[LDA] Ti5Sn3 (space group P63/mcm) (remark: doubtful: it includes the strain energy of another functional's geometry): energy of formation = -0.41 eV per atom
[TASK] Cs2CuAuCl2Br4 (space group I4/mmm), -3% uniaxial strain along [100], other dimensions held: mean electron mass = 0.32 electron masses
[PBEsol] Ti3RuZn2 (space group P4/mmm), +2% uniaxial strain along [001]: volume = 14.7 Å³ per atom
[MS-PBEl] CdCrRh4Ga2 (space group P4/mmm): largest spin moment on one atom = 2.677 μB
[LDA] ZrSi (zirconium monosilicide) (space group Cmmm): volume = 17.1 Å³ per atom [expt.: ZrSi (Cmcm): volume = 17.49 Å³/atom (diffraction)]
[HSE12s] LaLi3Al2 (space group P6/mmm): lowest optical phonon at the zone centre (negative if imaginary) = 79.48 cm⁻¹
[PBEsol] FeCo4In5 (space group P4/mmm): lattice constant a = 3.056 Å, lattice constant c = 15.79 Å, density = 9.745 g/cm³, mean distance to the nearest neighbour = 2.668 Å, shortest distance from Fe to its first shell of neighbours = 2.738 Å, longest distance from Fe to its first shell of neighbours = 3.243 Å
[r²SCAN] ScPt6Cd (space group P4/mmm), on the lattice of ScPt6Zn: density of states within about 0.2 eV of the Fermi level = 0.770 states/eV per atom, shear modulus (Hill average) = 97.09 GPa, Young's modulus (Hill average) = 259.5 GPa, elastic constant C11 = 358.3 GPa, elastic constant C12 = 209.2 GPa, elastic constant C13 = 221.7 GPa